GaNbO4 (#1), ordered P1 structure with 62% unlike-atom pairs
functional: HSE06
computed energy band gap: 3.59 eV

Pb4Sn2S3Te3 (P3m1)
functional: PET-OMAD-S (machine-learned potential)
mean atomic volume: 28.7 Å³ per atom

MgCd6Se5Te2 (#160)
functional: PET-OMat-S (machine-learned potential)
mean atomic volume: 31.3 Å³ per atom

TiMnPtIn (#216)
functional: PBEsol
remark: doubtful
magnetic moment: 0.53 μB per atom

CBrAs (R3m)
functional: r2SCAN+rVV10
harmonic average of the effective mass of holes over crystal directions: 1.003 m_e

Ni2Se3 (#166), keeping the Pd2Se3 lattice
functional: PBEsol+DMFT
largest paramagnetic-state d-shell local moment at long times: 0.107 μB
instantaneous d-shell moment (maximum over sites): 1.092 μB
quasiparticle mass enhancement: 1.247

Ag2CrS2F (#164), tetrahedral magnetic structure
functional: HSE06
magnetic moment: 0.00 μB per atom

ZrTaMo4 (Cmmm)
functional: r2SCAN
N(E) within ~0.2 eV of E_F: 0.511 states/eV per atom

Gd2CuO4 (#139)
functional: SevenNet-l3i5 (machine-learned potential)
mean atomic volume: 13.1 Å³ per atom
measured: volume = 12.75 Å³/atom (diffraction)

Ni3ZnO7 (#148), +1% equibiaxial strain in (0001)
functional: PET-MAD-S 1.6 (machine-learned potential)
strain energy: 2.222 meV atom⁻¹
average of the two in-plane principal stresses (tension taken as positive): 3.514 GPa

1T-HfSe2, uniaxial [1-100] strain of +4.5%
functional: HSE06+D3
mean strain normal to the load axis: -0.714 %

bct Sn (#139)
functional: r2SCAN
remark: doubtful
C33: 76.32 GPa

Sc4RuCo (#97), at 4 GPa
functional: HSE06
N(E) within ~0.2 eV of E_F: 0.654 states/eV per atom
Hill-averaged shear modulus G_H: 21.44 GPa
Hill Young's modulus E_H: 60.45 GPa
C11: 178.3 GPa
C12: 109.4 GPa
C13: 54.50 GPa

NbMnAl (#194), FM state
functional: HISS
remark: doubtful
mean atomic volume: 16.6 Å³ per atom

Mg2CdZnO4 (#6)
functional: PBEsol
min. Mg–1NN distance: 1.929 Å
d_max from Mg to its first coordination shell: 2.024 Å

W5TaNi2 (#115)
functional: EAM (force field)
C44: 72.12 GPa
polycrystalline Poisson's ratio ν (Hill average): 0.305
v_L (polycrystal): 4.769 km s⁻¹
shear sound speed (polycrystalline): 2.524 km s⁻¹
Θ_D (elastic): 335.9 K

C2N2Te (#64)
functional: HLE16
electron effective mass: 0.94 m_e

CuTiF6 (#71), keeping the CuZrF6 lattice
functional: PBEsol
average distance from each atom to its closest neighbor: 1.928 Å
mean distance d_avg of the 6 nearest atoms from the Ti site: 1.903 Å

TiCrIrZn (#216)
functional: optB88-vdW
N(E) within ~0.2 eV of E_F: 0.254 states/eV per atom
average electron speed at the Fermi level: 2.278 10⁵ m/s
electron spin polarization in an energy window around E_F: -67.53 %
maximum local spin moment: 2.782 μB

Ca2As2O7 (P-1)
functional: LDA
remark: doubtful
harmonic average of the effective mass of holes over crystal directions: 2.998 m_e

FePd3Ni12 (#123)
functional: v2-sregTM
N(E) within ~0.4 eV of E_F: 1.096 states/eV per atom
electron spin polarization in an energy window around E_F: -67.51 %
maximum local spin moment: 2.902 μB

MgZnSe2 (#123)
functional: PBEsol
bulk modulus K: 73 GPa

Ca4ZnCu5Sn2 (#38)
functional: r2SCAN
theoretical density: 5.574 g/cc
average distance from each atom to its closest neighbor: 2.784 Å
unit-cell parameter a: 8.815 Å
lattice constant b: 5.539 Å
c: 9.529 Å
mean distance d_avg of the 6 nearest atoms from the Sn site: 2.773 Å

SrPbMgH6 (#156)
functional: HSE06
theoretical density: 4.833 g/cc
average distance from each atom to its closest neighbor: 2.048 Å
unit-cell parameter a: 5.560 Å
c: 4.173 Å
mean distance d_avg of the 12 nearest atoms from the Pb site: 2.749 Å